ordered In0.25Ga0.75P0.75As0.25 (R3m), keeping the InGa3P3Sb lattice by PBEsol (remark: without LO-TO splitting) => highest zone-center phonon frequency 337 cm-1
PdY2Ge (Amm2) by PET-OMat-S (machine-learned potential) (remark: without LO-TO splitting) => highest zone-center phonon frequency 187 cm-1
NiRh2YB (P4/mmm), +2% strain along [100], no Poisson relaxation by r2SCAN (remark: without LO-TO splitting) => highest zone-center phonon frequency 522 cm-1
Au3Na3H4F2 (Cm) by PET-MAD-S 1.6 (machine-learned potential) (remark: without LO-TO splitting) => highest zone-center phonon frequency 2251 cm-1
Mg4LaY (F-43m), -4.5% biaxial strain in the (110) plane by HSE06 (remark: without LO-TO splitting) => highest zone-center phonon frequency 344 cm-1
SnSrS2 (P2_1/m) by PET-OMAD-S (machine-learned potential) (remark: without LO-TO splitting) => highest zone-center phonon frequency 238 cm-1
zircon-type ScVO4 (I41/amd), at 6 GPa by LDA (remark: without LO-TO splitting) => highest zone-center phonon frequency 978 cm-1; vs experiment: ScVO4 (I41/amd) at ambient pressure: highest zone-centre phonon = 914.2 cm⁻¹ (powder, Raman)
AlAuS2 (C2/c), -1.5% biaxial strain parallel to (001) by r2SCAN (remark: without LO-TO splitting) => highest zone-center phonon frequency 457 cm-1
NiPtIr2 (I-4m2) by PBEsol (remark: without LO-TO splitting) => highest zone-center phonon frequency 226 cm-1
CoFeTiSi (F-43m), +1.5% (001) biaxial strain, out-of-plane dimension fixed by PBEsol (remark: without LO-TO splitting) => highest zone-center phonon frequency 327 cm-1
PdSc2Mg2 (I4/mmm) by PBEsol (remark: without LO-TO splitting) => highest zone-center phonon frequency 265 cm-1
Hf2Pb3O7 (I4/mmm), keeping the Ba3Hf2O7 lattice by r2SCAN (remark: without LO-TO splitting) => highest zone-center phonon frequency 623 cm-1
Zn2NiSi (I-4m2) by PBEsol (remark: without LO-TO splitting) => highest zone-center phonon frequency 267 cm-1
MoCaAsO6 (P312), keeping the BaMoAsO6 lattice by r2SCAN (remark: without LO-TO splitting) => highest zone-center phonon frequency 694 cm-1
Cs2SeF2Cl4 (I4/mmm), uniaxial strain ε = +2.25% along [110] by r2SCAN (remark: without LO-TO splitting) => highest zone-center phonon frequency 452 cm-1
AgNa2Cl3 (Immm), +2% (001) biaxial strain, out-of-plane dimension fixed by PBEsol+D3(BJ) (remark: without LO-TO splitting) => highest zone-center phonon frequency 206 cm-1